First-principles data

CeRh3 (Pm-3m) by LDA => net spin moment 0.0 μ_B/atom
CuSiO3·H2O (R-3) by AM05 (remark: in its own antiferromagnetic order) => net spin moment 0.0 μ_B/atom
WTe2 (Pmn21) by PBE+D3 => net spin moment 0.0 μ_B/atom
inverse Heusler Fe2CoSi by r²SCAN => net spin moment 1.3 μ_B/atom [experiment: saturation moment per atom 1.248 μB (inverse Heusler Xa (Hg2CuTi type))]
europium oxysulfate (C2/c) by HSE => net spin moment 1.3 μ_B/atom
pyrite-type nickel disulfide by OFR2 (remark: in its own antiferromagnetic order) => net spin moment 0.0 μ_B/atom
PdCrO2 delafossite by AM05 (remark: in its own antiferromagnetic order) => net spin moment 0.0 μ_B/atom
kagome iron germanide by vdW-DF2 (remark: in its own antiferromagnetic order) => net spin moment 0.0 μ_B/atom [experiment: FeGe (cubic B20, P213): saturation moment per atom 0.5 μB]
YbFe2O4 (R-3m) by r2SCAN+D4 (remark: in its own antiferromagnetic order) => net spin moment 0.0 μ_B/atom
GaV4S8 (F-43m) by LAK => net spin moment 0.4 μ_B/atom [experiment: saturation moment per atom 0.062 μB]
CeIr2 (Fd-3m) by GGA-PBE => net spin moment 0.0 μ_B/atom
KV4O10 (Cmcm) by PBE+D3 (remark: in its own antiferromagnetic order) => net spin moment 0.0 μ_B/atom
FeV2O4 (Fd-3m) by r2SCANh (remark: in its own antiferromagnetic order) => net spin moment 0.0 μ_B/atom [experiment: saturation moment per atom 0.151 μB (spinel)]
cubic Laves phase GdRh2 by vdW-DF3-opt2 => net spin moment 2.3 μ_B/atom [experiment: net moment 2.33 μB/atom (roughly, by magnetic measurements)]
half-Heusler titanium cobalt antimonide by LAK => net spin moment 0.0 μ_B/atom
spinel CoCr2O4 (Fd-3m) by AM05 => net spin moment 0.0 μ_B/atom [experiment: saturation moment per atom 0.0257 μB (spinel, 0 K)]
EuAuSb (P63/mmc) by HSE06+D3 => net spin moment 2.3 μ_B/atom [experiment: saturation moment per atom 2.273 μB (single crystal, in a saturating field, in the basal plane, Isothermal magnetization at 2 K)]
La3Ni (Pnma) by rVV10 => net spin moment 0.0 μ_B/atom
δ-MoN (P63mc) by PBE0 => net spin moment 0.0 μ_B/atom
cubic double perovskite Ba2YbTaO6 by r2SCAN0 => net spin moment 0.1 μ_B/atom
cubic perovskite TlMnCl3 (Pm-3m) by optB88-vdW (remark: in its own antiferromagnetic order) => net spin moment 0.0 μ_B/atom
W10O29 (P2/m) by HSE06+D3 => net spin moment 0.0 μ_B/atom
hexagonal Mn5Si3 by r²SCAN => net spin moment 1.8 μ_B/atom
YFe3 (R-3m) by HSEsol => net spin moment 1.8 μ_B/atom [experiment: net moment 1.22 μB/atom (at a low temperature)]